Calculated properties

Compound  Space group  Functional  Remark  Theoretical energy gap [eV]  experiment
PtSeS  P3m1  r2SCAN+rVV10  -  0.23  -
GaCd2AsS2  Cmc2_1  hybrid DFT (HSE06)  -  1.58  -
strontium tantalum oxide (SrTa4O11)  P6_322  hybrid DFT (HSE06)  -  5.10  -
hafnium niobium oxide (HfNb2O7)  C2/c  hybrid DFT (HSE06)  -  4.48  -
MgIn2Te2Se2  C2  hybrid DFT (HSE06)  -  1.90  -
antifluorite magnesium germanide  Fm-3m  DFT (r2SCAN)  -  0.44  band gap = 0.57 eV
TiNb3V7Mo intermetallic  P3m1  DFT (r2SCAN)  -  0.00  -
lithium niobium nitride (LiNbN2)  Pnma  DFT (r2SCAN)  -  1.46  -
magnesium silicon arsenide  P-4m2  DFT (r2SCAN)  -  0.53  MgSiAs2 (I-42d): band gap = 1.83 eV
Mn2Fe2Al2Si5  P-4c2  hybrid DFT (HSE06)  -  0.65  -
AlHgSbTe  Pmm2  hybrid DFT (HSE06)  -  0.30  -
wurtzite-derived BeCN2  -  hybrid DFT (HSE06)  -  6.92  -
lanthanum silver gold telluride (La4Ag3AuTe8)  P1  hybrid DFT (HSE06)  -  1.16  -
barium iridium oxide (Ba3Ir2O9)  P6_3/mmc  hybrid DFT (HSE06)  -  2.15  -
thallium praseodymium telluride (TlPrTe2)  R-3m  r2SCAN+rVV10  4f levels left out  0.76  -
Al4SbAs3  Pmn21  DD-r2SCANH with spin-orbit coupling  -  2.14  -
CoNi6Cu intermetallic  Fm-3m  DFT (r2SCAN)  -  0.00  -
W4Li2O8I3Br7  P-1  G0W0 with spin-orbit coupling  -  1.56  -
Cd3Ge2Te3Se2  R3m  DD-RSH-CAM with spin-orbit coupling  -  1.17  -
SnPbNaSbO6  R3  DD-r2SCANH with spin-orbit coupling  -  2.91  -
LiSbS2  R-3m  hybrid DFT (HSE06)  -  1.48  -
AlSb  F-43m  hybrid DFT (HSE06)  -  1.77  band gap = 1.6 eV (sphalerite, 298 K)
delafossite ScAgO2  -  hybrid DFT (HSE06)  -  3.53  optical gap = 3.8 eV (powder, diffuse reflectance)
AuCdIn  R-3m  DFT (r2SCAN)  -  0.00  -